DFT results

formula; space group; system; functional; remark; result; experiment
GaAlSbP; #156; -; DFT (PBEsol); -; volume per atom 25 Å^3/atom; -
NbSiC2; P63mc; neutral Nb vacancy, 32-atom cell; DFT (PBEsol); -; average DOS within approximately ±0.4 eV of the Fermi level 0.324 states/eV per atom; -
Ti7PtSi8; #6; aluminum atom occupying a silicon lattice site (AlSi) (site 1 of 8), site fraction 1/16; DFT (PBE); -; average DOS within approximately ±0.4 eV of the Fermi level 0.582 states/eV per atom; -
B6As; R-3m; Te substituting for As, 1 in 4; DFT (PBE); doubtful; "total spin magnetic moment of the cell 0.257 μ_B; maximum atom-resolved spin moment 0.061 μ_B"; -
MgZnO2; #156; (11-20) face, 9.8 Å thick film; r2SCAN meta-GGA; -; VBM depth below vacuum 5.8 eV; -
Pb3SeTe2; P-3m1; -; DFT (PBEsol); -; E_f -0.4 eV atom⁻¹; -
AuO2; #141; -; PBE+D3(BJ); doubtful: it includes the strain energy of another functional's geometry; E_f 0.3 eV atom⁻¹; -
ScTaN2O; #65; -; DFT (PBE); -; bulk modulus K 150 GPa; -
SrPbTi2O6; #25; neutral oxygen interstitial (O(i)), 30-atom supercell, elemental reference states; SCAN; doubtful: it includes the strain energy of another functional's geometry; defect formation energy 0.9 eV; -
MoP; P-6m2; (11-20) surface, 6.5 Å film; DFT-LDA; -; average DOS within approximately ±0.2 eV of the Fermi level 0.777 states/eV per atom; -
Pb5S3Se2; #166; (11-20) face, 6.3 Å thick film; DFT-LDA; doubtful: it includes the strain energy of another functional's geometry; surface formation energy 0.7 J m⁻²; -
zinc-blende CdTe; F-43m; -; PET-MAD-S 1.6 (machine-learned potential); -; volume per atom 35 Å^3/atom; volume 34.01 Å³/atom (diffraction)
WN2; #194; (11-20) face, 7.3 Å thick film; DFT (PBE); doubtful: it includes the strain energy of another functional's geometry; surface formation energy 3.4 J m⁻²; -
L12-ordered CoPd3; -; neutral cobalt-on-palladium antisite defect (CoPd), cobalt-rich, 32 atoms/cell; SCAN; doubtful: it includes the strain energy of another functional's geometry; defect formation energy -1.4 eV; -
vacancy-ordered double perovskite Rb2SnCl6; Fm-3m; neutral Sn vacancy, 36-atom cell; PBE+D3(BJ); doubtful: the run may have ended in a false, metastable or unconverged electronic or spin state; "total spin magnetic moment of the cell 4 μ_B; maximum atom-resolved spin moment 0.803 μ_B"; -
zinc-blende CdS; -; -; DFT (PBE); -; "G_VRH 17.40 GPa; Young's modulus (Voigt–Reuss–Hill average) 47.12 GPa; elastic stiffness coefficient c11 66.83 GPa; elastic stiffness coefficient c12 47.47 GPa; elastic stiffness coefficient c44 25.75 GPa"; CdS (hexagonal, P63mc): shear modulus 15 GPa (293 K, polycrystal average from single-crystal data), Young's modulus 42 GPa (293 K, polycrystal average from single-crystal data)
BaAg2TiSe4; #23; (001) face, 4.2 Å thick film; DFT (PBEsol); -; "nearest-neighbor distance averaged over all atoms 2.546 Å; height difference between the highest and lowest nuclei in the film 2.742 Å; separation of the closest pair of atoms 2.425 Å"; -
CaO; #139; neutral oxygen vacancy defect (VO), +3% biaxial (001) strain, 32-atom supercell, O-rich conditions; MACE-MPA-0 (machine-learned potential); -; defect formation energy 6.3 eV; -
2H-MoTe2; P63/mmc; sheet, 4 layers; rev-vdW-DF2; -; electron affinity (EA) 4.2 eV; MoTe2 (P63/mmc): electron affinity 4.14 eV (film, 5.6 nm, UPS valence edge combined with the Tauc gap)
PdPtSi; Pm; -; DFT (PBEsol); -; volume per atom 14 Å^3/atom; -
B4 MgO; -; (11-20) face, 13.2 Å thick film; DFT-LDA; -; electron affinity (EA) 2.9 eV; MgO (Fm-3m): electron affinity 0.85 eV
Pd2AuAg; #10; platinum atom occupying a palladium lattice site (PtPd) (next to 2 Ag, 4 Au and 6 Pd), site fraction 1/16; DFT (PBEsol); -; "cell length a 4.845 Å; unit cell dimension b 2.806 Å; cell parameter along the c axis 4.868 Å; average nearest-neighbor distance at the 12-coordinate dopant site 2.803 Å; ΔV_atom/V_atom 0.052 %"; -
Ba2TaZrO6; #123; -; optB88-vdW; -; average DOS within approximately ±0.4 eV of the Fermi level 0.189 states/eV per atom; -
PbCdSSe; #160; indium atom occupying a lead lattice site (InPb), site fraction 1/7; DFT (PBEsol); -; "cell length a 4.053 Å; cell parameter along the c axis 19.81 Å; average nearest-neighbor distance at the 6-coordinate dopant site 2.894 Å; ΔV_atom/V_atom -1.085 %"; -